First-principles data

crystal; space group; method; remark; net magnetization [Bohr magnetons per atom]; experimental value
orthorhombic Rb2PtAs2; Cmcm, #63; HSE06; -; 0.25; -
cubic Hf; Pm-3n, #223; PBE; -; 0.00; -
tetragonal Mn2CoCuSb2; P-4m2, #115; r2SCAN; -; 1.34; -
orthorhombic FeCl3; Pnnm, #58; r2SCAN+U+rVV10; -; 0.00; -
rhombohedral BaTeO3; R3m, #160; r2SCAN+rVV10; -; 0.00; -
RbSnBr3; Pna21; r2SCAN+rVV10; -; 0.00; -
hexagonal Na3Li2Ni3N3; P-62m, #189; r2SCAN; -; 0.00; -
triclinic Se6Br3Cl; P1, #1; r2SCAN+D4; -; 0.00; -
tetragonal TaNi4Ir4Si; P-4m2, #115; r2SCAN; -; 0.00; -
Zr2Si; Pnma; r2SCAN; the magnetic order is undecided; 0.00; -
tetragonal NaV2F6; P4/n, #85; PBE+U; -; 0.56; -
RbCuFeF7; P4mm; r2SCAN; -; 0.00; -
VAlB3; Cmcm; r2SCAN; -; 0.00; -
CaMg5P4; P-3m1; r2SCAN; -; 0.00; -
monoclinic SrB2O4; C2, #5; r2SCAN+rVV10; -; 0.00; -
Na6CaSe4; P63mc; r2SCAN+rVV10; -; 0.00; -
tetragonal Li2BaGeS4; I-42m, #121; PBEsol; -; 0.00; -
hexagonal NaSrAs; P63/mmc, #194; r2SCAN; -; 0.00; -
tetragonal MgVO2; I41/amd, #141; r2SCAN+U; -; 0.00; -
tetragonal V2OsIr2Zn; P-4m2, #115; r2SCAN; -; 0.10; -
cubic ScFe2; Fd-3m, #227; r2SCAN; -; 1.11; ScFe2 (P63/mmc): saturation moment per atom 0.7733 μB (powder, 4 K, magnetometry)
NdMg; Pm-3m; PBE; 4f moments left out; 0.00; -
LaPt2BeSi; P4/nmm; PBE; -; 0.00; -
hexagonal CePtSb; P63mc, #186; r2SCAN; -; 0.34; -
CuAu II; -; r2SCAN; -; 0.00; -
K2MoCl4; P4/mmm; r2SCAN+rVV10; -; 0.00; -
Zr5Si3B; P63/mcm; PBE; -; 0.00; -
Na-ordered P2-NaCo2O4; -; r2SCAN+rVV10; the magnetic order is undecided; 0.00; -
trigonal Lu2TeO6; P321, #150; r2SCAN+rVV10; -; 0.00; -
hexagonal CaPt2B; P6222, #180; PBE; -; 0.00; -
orthorhombic LaLuTeSe2; Cmcm, #63; r2SCAN; -; 0.00; -
tetragonal EuBi3O4Cl3; I4mm, #107; r2SCAN+rVV10; the magnetic order is undecided; 0.61; -